First-principles data

According to r²SCAN, Ti2N (P-31m) has a heat of formation of -1.39 eV atom⁻¹. As measured, Ti2N (P42/mnm) has a formation enthalpy of -397.4 kJ/mol (handbook value quoted as experimental).

At the r²SCAN level, luzonite-type In3GaAs4 (P-43m) shows a heat of formation of -0.39 eV atom⁻¹.

At the GGA-PBEsol level, orthorhombic NbMoB (Cmcm) shows a heat of formation of -0.55 eV atom⁻¹.

According to HSE, columbite-type SnO2 has a heat of formation of -1.67 eV atom⁻¹. Measurements on SnO2 (tetragonal, P42/mnm) find a formation enthalpy of -580.7 kJ/mol (298 K).

At the r²SCAN level, YNi2Al3 (Cmcm) shows a heat of formation of -0.64 eV atom⁻¹.

According to r²SCAN, monoclinic Sr4FeO6 (C2/c) has a heat of formation of -2.62 eV atom⁻¹.

At the r²SCAN level, monoclinic Sc3Zr2 (C2/m) shows a heat of formation of 0.03 eV atom⁻¹.

According to r²SCAN, Zr3Fe2Si3 (Cmcm) has a heat of formation of -0.75 eV atom⁻¹.

At the r²SCAN level, orthorhombic Er3HfN4 (Cmmm) shows a heat of formation of -2.08 eV atom⁻¹.

At the r²SCAN level, cubic Hf2Ir6H (Fm-3m) shows a heat of formation of -0.74 eV atom⁻¹.

According to r2SCAN+U, Al2WO6 (P-31m) has a heat of formation of -2.84 eV atom⁻¹.

According to r2SCAN+rVV10, trigonal InTe2 (P-3m1) has a heat of formation of -0.24 eV atom⁻¹.

According to PBE0, tetragonal Al2MoO6 (P42/mnm) has a heat of formation of -2.53 eV atom⁻¹.

According to r2SCAN+rVV10, rhombohedral Ca2PI (R-3m) has a heat of formation of -1.65 eV atom⁻¹.

At the r2SCANh level, monoclinic YCuTe2 (P2/m) shows a heat of formation of -1.14 eV atom⁻¹.

At the r2SCAN+rVV10 level, tetragonal AgCuHgSnSe4 (I-4) shows a heat of formation of -0.30 eV atom⁻¹.

At the r²SCAN level, hexagonal Zr2NbAlB8 (P6/mmm) shows a heat of formation of -0.71 eV atom⁻¹.

According to r²SCAN, orthorhombic CaCoC2 (Amm2) has a heat of formation of -0.12 eV atom⁻¹.

At the GGA-PBEsol level, LiRhIn2 (Fm-3m) shows a heat of formation of -0.44 eV atom⁻¹.

According to r2SCAN+rVV10, orthorhombic NaAgTe (Cmcm) (spin-paired calculation) has a heat of formation of -0.53 eV atom⁻¹.

According to r2SCAN+U, rhombohedral RbCrF6 (R-3) has a heat of formation of -2.62 eV atom⁻¹.

At the r2SCAN+rVV10 level, rhombohedral Bi3ScS6 (R-3) shows a heat of formation of -0.83 eV atom⁻¹.

According to r2SCAN+rVV10, monoclinic Ba2NbN3 (C2/c) has a heat of formation of -1.31 eV atom⁻¹.

According to GGA-PBEsol, orthorhombic YGe2 (Cmmm) has a heat of formation of -0.66 eV atom⁻¹.

According to rev-vdW-DF2, tetragonal Ta3Se2 (I4/mmm) has a heat of formation of -0.50 eV atom⁻¹.

According to r2SCAN+rVV10, Li2HgSiSe4 (Pmn21) has a heat of formation of -0.83 eV atom⁻¹.

At the r2SCAN+U level, monoclinic ZrV3O9 (Cc) shows a heat of formation of -2.63 eV atom⁻¹.

According to HSE, tetragonal Tb3GaS2 (I4/mmm) (spin-paired calculation) has a heat of formation of -1.66 eV atom⁻¹.

According to r²SCAN, orthorhombic LaSbS3 (Pnma) has a heat of formation of -1.37 eV atom⁻¹.

According to r2SCAN+rVV10, trigonal Mn2RhTe6 (P-31m) has a heat of formation of -0.41 eV atom⁻¹.

According to r²SCAN, Zn4O(AsO4)2 (P21/c) has a heat of formation of -1.54 eV atom⁻¹.

According to r2SCAN+rVV10, CsDyZnSe3 (Cmcm) has a heat of formation of -1.66 eV atom⁻¹.